Calculated properties

Cs4Na2Li2TeSe3 [Fmm2] (P = 1.5 GPa) was studied in HSE06 hybrid DFT, where its calculated VBM–CBM gap equals 3.29 eV.
Al2Se5 [I4/m] (biaxially strained by +1% in the (001) plane) was studied in HSE06 hybrid DFT, where its calculated VBM–CBM gap equals 2.37 eV.
CsRhTe2 [R-3m] was studied in r2SCAN meta-GGA, where its calculated VBM–CBM gap equals 0.84 eV.
Within HSE06 hybrid DFT, ordered Ti0.2Hf0.8 [R-3m] is found to have a calculated VBM–CBM gap of 0.00 eV.
TaZrVN3 [P-6] (keeping the TaNbVN3 lattice) was studied in HSE06 hybrid DFT, where its calculated VBM–CBM gap equals 0.00 eV.
Within HSE06 hybrid DFT, ZrTi2CuO [I4/mcm] (on the lattice of ZrTi2PdO) is found to have a calculated VBM–CBM gap of 0.00 eV.
AgIrS2 [R-3m] was studied in HSE06 hybrid DFT, where its calculated VBM–CBM gap equals 1.87 eV.
ZrSe [P63/mmc] was studied in r2SCAN-L, where its calculated VBM–CBM gap equals 0.00 eV.
Within HSE06 hybrid DFT, Ti3Au [P4/mmm] is found to have a calculated VBM–CBM gap of 0.00 eV. When Ti3Au (A15, Pm-3n) is measured, the band gap is 0 eV (a metal, no gap).
Within HISS, ReB2 [P63/mmc] is found to have a calculated VBM–CBM gap of 0.00 eV.
Within DFT (PBEsol), HfO2 [P42/nmc] is found to have a calculated VBM–CBM gap of 4.57 eV. As measured, HfO2 (monoclinic, P21/c) has a band gap of 5.8 eV.
Within HSE06 hybrid DFT, CsNdS2 [P63/mmc] (ε_biax = +3% in the (0001) plane, all other strains zero) is found to have a calculated VBM–CBM gap of 3.20 eV.
Within HSE06 hybrid DFT, NbO [Pm-3m] (-0.5% uniaxial strain parallel to [111]) is found to have a calculated VBM–CBM gap of 0.00 eV. Experimentally, unstrained NbO (Pm-3m) has a band gap of 0 eV (a metal, no gap).
Mg3BN3 [P4/mmm] (P = 8 GPa) was studied in HSE06 hybrid DFT, where its calculated VBM–CBM gap equals 1.31 eV.
Within HSE06 hybrid DFT, RbLi2Bi [R-3m] is found to have a calculated VBM–CBM gap of 0.67 eV.
Within HSE06 hybrid DFT, ordered Sn0.125Si0.875 [Cm] (ε_biax = +1.6% in the (001) plane, all other strains zero) is found to have a calculated VBM–CBM gap of 0.84 eV.
Within HSE06 hybrid DFT, Fr2Tl2I3Br [Pm] is found to have a calculated VBM–CBM gap of 3.59 eV.
La2Br4ICl [Amm2] (P = 1 GPa) was studied in DD-RSH-CAM+SOC, where its calculated VBM–CBM gap equals 3.91 eV.
Within r2SCAN meta-GGA, CsBaAs [P4/nmm] is found to have a calculated VBM–CBM gap of 1.06 eV.
Within DFT (PBEsol), Ca2ZnSi [Amm2] is found to have a calculated VBM–CBM gap of 0.00 eV.
Within SCAN, ordered BeSe0.5Te0.5 [P-4m2] is found to have a calculated VBM–CBM gap of 2.22 eV.
TlAlS2 [I4/mcm] was studied in WC, where its calculated VBM–CBM gap equals 0.00 eV.
Within SCAN0, GaAl5P3Bi3 [Pmm2] (remark: doubtful) is found to have a calculated VBM–CBM gap of 0.76 eV.
Within HSE06+D3(BJ), Te2Se [R3m] (biaxially strained by -3% in the (0001) plane) is found to have a calculated VBM–CBM gap of 0.74 eV.